Simulation summary

[PET-OMAD-S (machine-learned potential)] tetragonal PbKSb (P4/nmm, no. 129) (remark: without LO-TO splitting): top optical phonon = 107 cm⁻¹
[SevenNet-l3i5 (machine-learned potential)] monoclinic VCsS2 (C2/c, no. 15), uniaxial ε_[010] = -3%, ε⊥ = 0: lowest optical phonon at the zone centre (negative if imaginary) = 36.15 cm⁻¹
[HSE] tetragonal ordered Cd0.25Hg0.5Zn0.25Te (P-4m2, no. 115) (remark: without LO-TO splitting): top optical phonon = 174 cm⁻¹
[r²SCAN] tetragonal ordered HfSnSe0.5S0.5 (P4mm, no. 99): volume = 21 Å³ per atom
[MS2] tetragonal Mg2AuBaSi (I4mm, no. 107): energy of formation = -0.5 eV per atom
[PET-OMAD-S (machine-learned potential)] orthorhombic ordered Si0.5Sn0.5 (Pmma, no. 51), (001) in-plane biaxial strain of +3.6%, no out-of-plane cell relaxation: energy relative to the unstrained cell = 25.08 meV/atom, mean in-plane stress, positive in tension = 3.881 GPa
[AM05] orthorhombic MgSr2Sb2 (Cmc21, no. 36), -2.4% axial strain in the [001] direction: energy relative to the unstrained cell = 1.387 meV/atom, uniaxial stress, positive in tension = -0.505 GPa
[SevenNet-l3i5 (machine-learned potential)] cubic GaCoMn2 (F-43m, no. 216) (remark: without LO-TO splitting): top optical phonon = 217 cm⁻¹
[HSE] Mg5S3SeTe (Imm2), +2.25% shear strain between [100] and [010]: calculated smallest direct gap = 2.811 eV, energy relative to the unstrained cell = 0.486 meV/atom, shear stress = 0.273 GPa
[revTPSS] cubic W3Nb (Pm-3n, no. 223): density of states within about 0.4 eV of the Fermi level = 0.695 states/eV per atom, energy of mixing from W and Nb in the Pm-3n structure = 93.91 meV/atom
[GGA-PBEsol] B19 TiNi (Pmma): volume = 13 Å³ per atom [measured: TiNi (P21/m): volume = 13.73 Å³/atom (diffraction)]
[optB88-vdW] orthorhombic Cu2ScIn (Immm, no. 71): density of states within about 0.4 eV of the Fermi level = 0.385 states/eV per atom
[GGA-PBEsol] orthorhombic AuV (Pmma, no. 51): density = 13.91 g/cm³, mean distance to the nearest neighbour = 2.699 Å, lattice constant a = 4.436 Å, lattice constant b = 2.704 Å, lattice constant c = 4.934 Å, mean distance from the Au site to its 12 nearest neighbours = 2.763 Å
[r²SCAN] tetragonal Ga2AgLiS4 (I-4, no. 82): lattice constant a = 5.671 Å, lattice constant c = 10.33 Å, density = 3.823 g/cm³, mean distance to the nearest neighbour = 2.336 Å
[mTASK] cubic Mg3BaO4 (Pm-3m, no. 221): mean electron mass = 0.34 electron masses
[EAM (force field)] tetragonal PtCo3Fe2 (P4mm, no. 99) (remark: doubtful: it relaxed to a cell whose proportions differ from the given one's by over 8%): lowest optical phonon at the zone centre (negative if imaginary) = 110.9 cm⁻¹
[r²SCAN] rhombohedral Ga7P4Sb3 (R3m, no. 160), lattice parameters set to Ga7P4As3 values: mean distance to the nearest neighbour = 2.338 Å, mean distance from the Sb site to its 4 nearest neighbours = 2.494 Å
[r²SCAN] trigonal TlPbCsCl6 (P312, no. 149), ε_biax = +1% in the (11-20) plane: mean electronic relative permittivity = 2.827, long-wavelength refractive index (mean over directions) = 1.681
[GGA-PBEsol] orthorhombic B3As2N (Cmc21, no. 36): volume = 11 Å³ per atom
[HSE] tetragonal Pb2Fe (P42/mnm, no. 136) (remark: not the ground state): energy of formation = 0.4 eV per atom
[GGA-PBEsol] monoclinic Ti2LaKO6 (C2/m, no. 12), -2% axial strain in the [010] direction: volume = 16 Å³ per atom
[PET-OMat-S (machine-learned potential)] trigonal In3CuNi2 (P-3m1, no. 164): lowest optical phonon at the zone centre (negative if imaginary) = 65.63 cm⁻¹
[Hartree-Fock] trigonal ordered Al0.25In0.375Ga0.375N (P3m1, no. 156): volume = 13 Å³ per atom
[PET-MAD-S 1.6 (machine-learned potential)] hexagonal TiSi2C3 (P63mc, no. 186), +3% axial strain in the [0001] direction: volume = 11 Å³ per atom
[HISS+SOC] cubic InPdRuCa (F-43m, no. 216) (remark: without LO-TO splitting): top optical phonon = 241 cm⁻¹
[PBEsol+SOC] hexagonal InHf4GeN2 (P-6m2, no. 187) (remark: doubtful: it includes the strain energy of another functional's geometry): energy of formation = -1.2 eV per atom
[GGA-PBEsol] K2Tl3InBr6 (C2), +0.5% biaxial strain in the (001) plane: lowest optical phonon at the zone centre (negative if imaginary) = 24.21 cm⁻¹, mean electronic relative permittivity = 4.421, long-wavelength refractive index (mean over directions) = 2.103
[HSE] tetragonal BaLi2GeO4 (I-42m, no. 121): calculated band gap = 5.7 eV
[r²SCAN] D019 Ir3W: volume = 14 Å³ per atom [measured: volume = 14.35 Å³/atom (diffraction)]
[SevenNet-0 (machine-learned potential)] tetragonal AgLi3I4 (I-42m, no. 121): elastic constant C44 = 5.62 GPa, Poisson's ratio (Hill average) = 0.360, longitudinal speed of sound in a polycrystal = 2.260 km/s, transverse speed of sound in a polycrystal = 1.056 km/s, elastic Debye temperature = 109.3 K
[vdW-DF-cx] hexagonal Ag2Cu3Sr (P6/mmm, no. 191): volume = 18 Å³ per atom
[PET-MAD-S 1.6 (machine-learned potential)] K2ZrWO6 (Fm-3m): lowest optical phonon at the zone centre (negative if imaginary) = 96.50 cm⁻¹, mean lattice thermal conductivity at 300 K = 6.781 W/(m K), mean lattice thermal conductivity at 300 K with a single isotope of each element = 6.832 W/(m K)